C18H18N4O4 (P-1): calculated and measured properties

### Volume
| source | value | notes |
|---|---|---|
| r²SCAN+rVV10 | 8.97 Å³/atom | calculated |
| expt. | 9.10 Å³/atom | 150 K, diffraction |
| expt. | 9.46 Å³/atom | 120 K, diffraction |